Calculated properties

Pb2Cd2S3Se (R-3m, No. 166) by PBE0 -> theoretical widest gap in the density of states around E_F 1.776 eV, theoretical energy gap between occupied and unoccupied states 1.776 eV
CaB2S4 (Cc) by DD-RSH-CAM -> theoretical widest gap in the density of states around E_F 4.370 eV, theoretical energy gap between occupied and unoccupied states 4.370 eV
Sr2SiS4 (Ama2, No. 40), neutral V_S (5-fold site), 28-atom cell by HSE06 -> theoretical widest gap in the density of states around E_F 2.956 eV, theoretical energy gap between occupied and unoccupied states 2.956 eV [measured: Sr2SiS4 (P21/m): optical gap 4.35 eV (roughly, the onset of absorption, at an unstated temperature, by diffuse reflectance, on a powder)]
ZnSiO3 (R3m) by r2SCAN -> theoretical widest gap in the density of states around E_F 2.807 eV, theoretical energy gap between occupied and unoccupied states 2.807 eV
Li5NbO5 (C2/c, No. 15), neutral V_Nb, 44-atom cell by DD-r²SCANH -> theoretical widest gap in the density of states around E_F 3.915 eV, theoretical energy gap between occupied and unoccupied states 3.915 eV, net spin magnetic moment per cell 3 Bohr magnetons, maximum site-projected spin moment 0.742 Bohr magnetons
Sc4In3N7 (Immm) by v2-sregTM -> theoretical widest gap in the density of states around E_F 1.562 eV, theoretical energy gap between occupied and unoccupied states 1.562 eV
LiLaC2O6 (C2/c, No. 15), neutral O_i, 40-atom cell by LDA -> theoretical widest gap in the density of states around E_F 4.107 eV, theoretical energy gap between occupied and unoccupied states 4.107 eV
InGaAlAs3 (C2), Bi substituting for As (next to 1 Al, 1 Ga and 2 In), 1 in 18 by optB88-vdW -> theoretical widest gap in the density of states around E_F 0.225 eV, theoretical energy gap between occupied and unoccupied states 0.225 eV
Ga6PAs5 (Pm), Sn substituting for Ga (site 3 of 6), 1 in 12 by HSE06 -> theoretical widest gap in the density of states around E_F 0.984 eV, theoretical energy gap between occupied and unoccupied states 0.000 eV
Ga5AlNP5 (Pm, No. 6) by RS-DDH -> theoretical widest gap in the density of states around E_F 0.956 eV, theoretical energy gap between occupied and unoccupied states 0.956 eV
Lu2TiO5 (P21/m, No. 11), neutral V_O (next to 2 Lu and 2 Ti), 32-atom cell by HSE06 -> theoretical widest gap in the density of states around E_F 3.133 eV, theoretical energy gap between occupied and unoccupied states 1.524 eV
indium niobate (P2/c, No. 13) by HSE12s -> theoretical widest gap in the density of states around E_F 5.152 eV, theoretical energy gap between occupied and unoccupied states 5.152 eV
Li2CdSiO4 (Pmn21), B substituting for Si, 1 in 4 by HSE06 -> theoretical widest gap in the density of states around E_F 2.575 eV, theoretical energy gap between occupied and unoccupied states 1.539 eV, net spin magnetic moment per cell 1 Bohr magnetons, maximum site-projected spin moment 0.501 Bohr magnetons
CuInSi2O6 (R3, No. 146) by HSE06 (remark: doubtful) -> theoretical widest gap in the density of states around E_F 2.112 eV
sphalerite (zinc sulfide), Te_S, 1 in 16 by BEEF-vdW -> theoretical widest gap in the density of states around E_F 1.837 eV, theoretical energy gap between occupied and unoccupied states 1.837 eV [measured: undoped ZnS (sphalerite, F-43m): band gap 3.6 eV]
SrBi2Al2O7 (R32, No. 155), neutral V_O (2-fold site), 48-atom cell by r²SCAN+D3(BJ) -> theoretical widest gap in the density of states around E_F 1.967 eV, theoretical energy gap between occupied and unoccupied states 1.967 eV